Calculated properties

crystal & case & functional & remark & highest-frequency Γ mode without LO–TO splitting [1/cm] & experimental value \\
\hline
orthorhombic perovskite TiBaO$_{3}$ & -1.5% (010) biaxial strain & DFT-PBE & without LO-TO splitting & 537 & unstrained TiBaO3 (Amm2): highest zone-centre phonon = 532 cm⁻¹ (Raman scattering) \\